Simulation summary

Compound & Symmetry & Case & Theory & Remark & Result & measured \\
\hline
InGa3N4 & P3m1 & neutral Ga vacancy (site 1 of 6), 48-atom cell & DFT (PBEsol) & doubtful: the moment doesn't fit the electron count, so bands are partly filled on this k-mesh & total magnetization of the cell 2.756 μ_B; maximum local spin moment 0.504 μ_B & - \\
hafnium zirconium nitride (HfZr3N) & Pm-3m & neutral vacancy on the zirconium sublattice, 40-atom cell, μi = μi(pure element) & r2SCAN meta-GGA & doubtful & defect formation enthalpy ΔHf 3.91 eV & - \\
(1 1 0) half-Heusler HfRuSb surface & - & 17.7 Å slab & HISS & - & calculated VBM–CBM gap 0.00 eV & - \\
Tb2Ni2Sn & P4/mbm & (100) surface, 7.2 Å film & PBEsol+SOC & - & work function φ 3.00 eV & - \\
L12 Pt3Ag & Pm-3m & substitutional calcium on the silver site, site fraction 1/8 & HISS & - & density of states within about 0.4 eV of the Fermi energy 0.581 states/eV per atom & - \\
(1 1 0) intermetallic MgAg2Cu surface & Fm-3m & 4.4 Å slab & DFT (PBEsol) & - & calculated VBM–CBM gap 0.00 eV & - \\
Cu2 S3 Si1 & Cmc21 & substitutional zinc on the copper site, site fraction 1/12 & CAM-B3LYP & doubtful & calculated width of the largest electronic gap close to EF 3.597 eV & undoped Cu2 S3 Si1 (Cc): band gap = 2.56 eV (powder) \\
(1 1 0) intermetallic HfZr2Zn3 surface & P4/mmm & 9.3 Å slab & r2SCAN meta-GGA & - & calculated VBM–CBM gap 0.00 eV & - \\
Pt2Cu & Cmcm & (100) surface, 7.5 Å film & DFT-LDA & doubtful: it includes the strain energy of another functional's geometry & γ_surf 2.30 J/m2 & - \\
titanium tin tantalum sulfide (TiSn2TaS8) & P2/m & atomically thin sheet, 3 layers thick & rVV10 & doubtful: the cells may differ in a second way, such as a distortion that only some of them made, so their differences needn't come from the stated change & density of states within about 0.2 eV of the Fermi energy 0.201 states/eV per atom & - \\
Pb1 S1 Se1 Sn1 & Cm & - & PET-OMat-S (machine-learned potential) & - & formation energy from the elements -0.47 eV per atom & - \\
barium strontium hafnium oxide (BaSr2Hf3O9) & P4/mmm & neutral vacancy on the hafnium sublattice (site 2 of 2), 30-atom cell, μi = μi(pure element) & r2SCAN meta-GGA & - & defect formation enthalpy ΔHf 18.34 eV & - \\